{"compound": "gold(I) iodide (AuI)", "space_group": "P4₂/ncm", "method": "PBE+D3", "atomic volume [Å³/atom]": 32.0, "measured": "volume 32.48 Å³/atom (diffraction)"}
{"compound": "ZrAg", "space_group": "R-3m", "method": "DFT (r2SCAN)", "atomic volume [Å³/atom]": 20.0, "measured": "ZrAg (P4/nmm): volume 19.85 Å³/atom (diffraction)"}
{"compound": "Be12V", "space_group": "I4/mmm", "system": "-1% biaxial strain in the (001) plane", "method": "PET-OMat-S (machine-learned potential)", "atomic volume [Å³/atom]": 8.2}
{"compound": "Zr₂Tl₃Al₃", "space_group": "P4̄m2", "method": "DFT-LDA", "atomic volume [Å³/atom]": 19.8}
{"compound": "Tl₂ZnZrS₄", "space_group": "C2/m", "method": "MACE-MPA-0 (machine-learned potential)", "atomic volume [Å³/atom]": 24.0}
{"compound": "Ba₂HfZrO₆", "space_group": "P4/mmm", "system": "at 6 GPa", "method": "DFT (PBEsol)", "atomic volume [Å³/atom]": 14.0}
{"compound": "Li₂IrGa", "space_group": "F4̄3m", "method": "DFT (r2SCAN)", "atomic volume [Å³/atom]": 13.2, "measured": "Li2IrGa (Fm-3m): volume 13.77 Å³/atom (diffraction)"}
{"compound": "TaNbCN", "space_group": "P3m1", "system": "+1.2% biaxial strain in the (11-20) plane", "method": "DFT (PBEsol)", "atomic volume [Å³/atom]": 13.4}
{"compound": "Ga₅AlP₆", "space_group": "C222", "system": "+2.4% biaxial strain in the (001) plane", "method": "PBEsol+D3(BJ)", "atomic volume [Å³/atom]": 20.6}
{"compound": "beta-sodium disulfide", "method": "BLYP", "atomic volume [Å³/atom]": 23.8, "measured": "NaS (R-3m): volume 26.23 Å³/atom (diffraction)"}
{"compound": "titanium monosilicide (TiSi)", "space_group": "Cmmm", "system": "-0.5% biaxial strain in the (010) plane", "method": "optB86b-vdW", "atomic volume [Å³/atom]": 14.4}
{"compound": "monoclinic copper(II) fluoride", "space_group": "P2₁/c", "method": "MACE-MPA-0 (machine-learned potential)", "remark": "not the ground state", "atomic volume [Å³/atom]": 12.3, "measured": "volume 11.57 Å³/atom (diffraction)"}
{"compound": "K2Sn2AsSb", "space_group": "P3m1", "system": "+2% uniaxial strain along [1-100]", "method": "PET-OMAD-S+D3(BJ) (machine-learned potential)", "atomic volume [Å³/atom]": 31.4}
{"compound": "Hf2ZrTiN4", "space_group": "P2/m", "system": "+2% biaxial strain in the (001) plane", "method": "DFT (PBE)", "atomic volume [Å³/atom]": 11.6}
{"compound": "Ta₂V₃CN₄", "space_group": "P3m1", "system": "-1.2% biaxial strain in the (10-10) plane", "method": "DFT (PBE)", "atomic volume [Å³/atom]": 9.6}
{"compound": "lanthanum yttrium oxide (LaYO₃)", "space_group": "P3m1", "method": "AM05", "atomic volume [Å³/atom]": 14.8}
{"compound": "Cu3Au-type PdAu₃", "system": "-3% uniaxial strain along [001]", "method": "DFT (PBEsol)", "atomic volume [Å³/atom]": 16.3}
{"compound": "Y₃LiAg₂Mg₃", "space_group": "Amm2", "method": "PET-OMAD-S (machine-learned potential)", "atomic volume [Å³/atom]": 23.4}
{"compound": "Sc3Al2N5", "space_group": "R-3m", "method": "DFT (PBEsol)", "atomic volume [Å³/atom]": 10.0}
{"compound": "VTiCN", "space_group": "R3m", "method": "revPBE", "atomic volume [Å³/atom]": 9.5}
{"compound": "B2 ruthenium monosilicide", "method": "DFT (PBEsol)", "atomic volume [Å³/atom]": 12.3}
{"compound": "TiWCo₆", "space_group": "P4/mmm", "system": "+1.5% biaxial strain in the (001) plane", "method": "DFT (PBE)", "atomic volume [Å³/atom]": 11.6}
{"compound": "Sr₂MnZn₂F₁₀", "space_group": "C2/m", "method": "PBE+U", "atomic volume [Å³/atom]": 13.7}
{"compound": "WFe₂Al", "space_group": "Fm3̄m", "method": "PET-OMat-S (machine-learned potential)", "remark": "not the ground state", "atomic volume [Å³/atom]": 12.5}
{"compound": "Zr₄Mo₅Fe₃", "space_group": "C2/m", "system": "+2% uniaxial strain along [010]", "method": "PET-OMat-S (machine-learned potential)", "atomic volume [Å³/atom]": 16.8}
{"compound": "Cu₂GaAlO₄", "space_group": "P3̄m1", "method": "DFT (PBE)", "atomic volume [Å³/atom]": 10.8}
{"compound": "CaZnO2", "space_group": "P3m1", "system": "-3% biaxial strain in the (11-20) plane", "method": "MACE-MPA-0 (machine-learned potential)", "atomic volume [Å³/atom]": 14.8}
{"compound": "MgZnO2", "space_group": "R3m", "system": "-2.25% biaxial strain in the (10-10) plane", "method": "PET-OMAD-S (machine-learned potential)", "atomic volume [Å³/atom]": 11.6}
{"compound": "Ta2TiN3", "space_group": "P-6", "method": "revPBE", "atomic volume [Å³/atom]": 11.4}
{"compound": "MgZnSnO₄", "space_group": "Imma", "method": "SevenNet-0 (machine-learned potential)", "atomic volume [Å³/atom]": 12.2}
{"compound": "CrWCuGa", "space_group": "P4mm", "system": "at 12 GPa", "method": "CHGNet 0.3.0 (machine-learned potential)", "atomic volume [Å³/atom]": 13.0}
{"compound": "Mg₇Li", "space_group": "P6̄m2", "system": "-1.5% biaxial strain in the (0001) plane", "method": "PBE+D4", "atomic volume [Å³/atom]": 21.6}